DFT results

In the lab, ZnCdSe2 (alloy, F-43m) shows a band gap of 2.1 eV (experimental value quoted from Adachi's 2009 compilation). Calculations on the zinc cadmium selenide ZnCdSe₂ (space group No. 160) with HSE06 yield a computed smallest direct gap of 1.748 eV.
Calculations on NaPbLaBr6 (space group P3) with GW (G₀W₀@HSE06) yield a computed band gap of 5.07 eV.
Calculations on Ta2W3Mo2 (space group R-3m) with r2SCAN yield a volume of 16.3 Å³/atom.
Calculations on In2Fe2STe3 (space group P3m1) with r2SCAN+D3(BJ) yield a density of states within about 0.2 eV of the Fermi level of 0.267 states/eV per atom, a spin polarisation near the Fermi level of 80.42 % and a largest spin moment on one atom of 2.928 μB.
With PET-OMat-S (machine-learned potential), we obtain for Si₂Ge₃ (space group No. 160) a formation energy of 0.02 eV/atom.
Calculations on the Ru-Pt-Ni compound Ru₃PtNi₂ (space group No. 156) with r2SCAN yield a density of states within about 0.2 eV of the Fermi level of 1.011 states/eV per atom, a spin polarisation near the Fermi level of -43.79 %, a largest spin moment on one atom of 0.976 μB and an orbital moment of the most magnetic element of 0.058 μB.
With PBEsol, we obtain for ScAl6BP8 (space group P3m1) a computed band gap of 0.71 eV.
With LDA, we obtain for C₄H₆O₂Se₂ (space group No. 2) a computed band gap of 1.67 eV.